## MnCoSb (manganese cobalt antimonide) [Fm-3m, no. 225]
DFT (PBEsol) results
lattice constant a: 11.38 Å
lab value: a = 11.73 Å (cubic Co2MnSb/MnSb superstructure with doubled cell, powder, X-ray diffraction)

## Ta-W compound TaW2 [P6_3/mmc, no. 194]
r2SCAN-L results
formation energy: 0.1 eV/atom

## Ti3Se2 (titanium selenide) [I4/mmm, no. 139], atomically thin sheet, 1 monolayer
mBEEF results
remark: doubtful: it includes the strain energy of another functional's geometry
formation energy: -0.9 eV/atom

## Pt-Pd-Zn compound Pt2PdZn4 [I4/mmm, no. 139], neutral point defect V_Pd, 28-atom supercell, elemental reference states
DFT (PBEsol) results
formation energy: 0.9 eV

## BaGe2 (barium digermanide) [P4_332, no. 212]
sX-LDA results
calculated band gap: 0.2 eV
lab value: BaGe2 (orthorhombic, Pnma): band gap = 1.0 eV

## Ta8Pd [I4/mmm]
r2SCAN meta-GGA results
density of states within about 0.2 eV of the Fermi level: 0.702 states/eV per atom

## Ti-Co-Zn compound Ti3CoZn2 [P4/mmm, no. 123]
PBEsol+DMFT results
calculated band gap: 0.0 eV

## AsS (arsenic monosulfide) [P2_12_12_1, no. 19], point defect Cl_S (site 1 of 2), on 1 of 16 sublattice sites
r2SCAN+D3(BJ) results
substitution energy: 0.0 eV

## Ti-Mo-Zn compound Ti3Mo2Zn [P4/mmm, no. 123]
HSE06 hybrid DFT results
remark: doubtful: the average over energy may be far from the value at the Fermi level itself, and can even change the other way
density of states within about 0.2 eV of the Fermi level: 0.875 states/eV per atom

## Ir (iridium) [I4/mmm, no. 139], point defect Re_Ir, on 1 of 36 sublattice sites
DFT (PBEsol) results
density of states within about 0.4 eV of the Fermi level: 0.912 states/eV per atom

## MnNi5, (10-10) film, about 7 Å thick ({11-20} on the underlying hexagonal axes), with Pd for the outermost Ni
HSE06 hybrid DFT results
calculated band gap: 0.0 eV

## Co2AlSi (cobalt aluminum silicide), (110) surface slab, slab thickness of about 8 Å, surface indexed in the ordered cell
GAM results
remark: doubtful: a missing or small moment may come from starting with too little spin, or none
density of states within about 0.2 eV of the Fermi level: 0.911 states/eV per atom

## Zr6MoWN12 (zirconium molybdenum tungsten nitride) [Cm, no. 8]
PET-OMat-S (machine-learned potential) results
volume: 13 Å³/atom

## Sc10In3Te3 [P-62m], neutral Sc vacancy (next to 3 In, 10 Sc and 2 Te), 32-atom cell, from the pure elements
r2SCAN meta-GGA results
formation energy: 2.4 eV

## tetragonal strontium titanate [I4/mcm, no. 140], point defect Ta_Sr, on 1 of 8 sublattice sites
HSE06 hybrid DFT results
calculated widest gap near the Fermi level: 2.930 eV
calculated gap between filled and empty levels: 0.000 eV
net spin moment of the cell: 3 μB
lab value: undoped SrTiO3 (perovskite, I4/mcm): band gap = 3.26 eV (single crystal, 3 K, optical absorption)

## Dy-Cu-Al compound DyCu4Al8 [C2/m, no. 12]
DFT (PBEsol) results
lattice constant a: 10.12 Å
lattice constant b: 8.714 Å
lattice constant c: 5.084 Å

## Cu3BiS4 (copper bismuth sulfide) [Pmn2_1, no. 31], point defect Mo_Bi, on 1 of 4 sublattice sites
DFT (PBEsol) results
substitution energy: -0.8 eV

## W-Rh compound WRh8 [I4/mmm, no. 139]
DFT (PBEsol) results
formation energy: -0.1 eV/atom

## S7SeTa3W [Cm, no. 8]
HSE06 hybrid DFT results
density of states within about 0.4 eV of the Fermi level: 0.423 states/eV per atom

## Y6PdCu5 [Cmmm], Pt substituting for Cu (site 2 of 3), 1 in 15
r2SCAN meta-GGA results
substitution energy: -2.2 eV

## rock-salt gallium telluride [Fm-3m, no. 225], point defect Se_Te, on 1 of 16 sublattice sites
DFT (PBEsol) results
lattice constant a: 5.785 Å
mean distance from the doped site to its 6 nearest neighbours: 2.802 Å
change in volume per atom: -1.087 %

## NaMg2AlS4 (sodium magnesium aluminum sulfide) [I-42m, no. 121]
vdW-DF2 results
volume: 24 Å³/atom

## Ni2Si (dinickel silicide) [P4/nmm, no. 129], (100)-oriented surface, d_slab = 15.3 Å
r2SCAN+rVV10 results
density of states within about 0.2 eV of the Fermi level: 0.279 states/eV per atom

## Ta-Cu-Al compound TaCu2Al [P4mm, no. 99], (110)-oriented surface, d_slab = 9.9 Å
DFT-LDA results
density of states within about 0.2 eV of the Fermi level: 0.540 states/eV per atom

## W-Ru-Ni compound W2RuNi [P4/mmm, no. 123], point defect Cu_Ni, on 1 of 8 sublattice sites
SOGGA results
remark: doubtful: the average over energy may be far from the value at the Fermi level itself, and can even change the other way
density of states within about 0.4 eV of the Fermi level: 0.594 states/eV per atom

## Sc-Zr-Rh compound ScZrRh2 [Fm-3m, no. 225], point defect Nb_Zr, on 1 of 8 sublattice sites
r2SCAN meta-GGA results
substitution energy: 1.4 eV

## Ir-Rh-Al compound IrRhAl2 [Fm-3m, no. 225], (110)-oriented surface, d_slab = 6.3 Å
r2SCAN+SOC results
surface energy: 2.1 J/m2

## GeS2Se2Sn [Cm, no. 8], atomically thin sheet, 1 monolayer
HSE06+BSE results
binding energy of the lowest direct exciton: 0.628 eV

## Y2CuO4 (yttrium copper oxide) [Cmce, no. 64], (110)-oriented surface, d_slab = 4.9 Å
DFT (PBEsol) results
density of states within about 0.2 eV of the Fermi level: 0.596 states/eV per atom

## ordered ZrS0.4Se1.6 [C2/m, no. 12], neutral point defect V_S, 30-atom supercell, elemental reference states
PET-OMat-S (machine-learned potential) results
remark: doubtful: it includes the strain energy of another functional's geometry
formation energy: 2.9 eV

## TiMoC (titanium molybdenum carbide) [R3m, no. 160], neutral point defect V_Ti (site 1 of 2), 24-atom supercell
DFT-LDA results
density of states within about 0.4 eV of the Fermi level: 0.731 states/eV per atom

## Cd2Sn2AsSb3 [C2]
SCAN results
calculated gap between filled and empty levels: 0.000 eV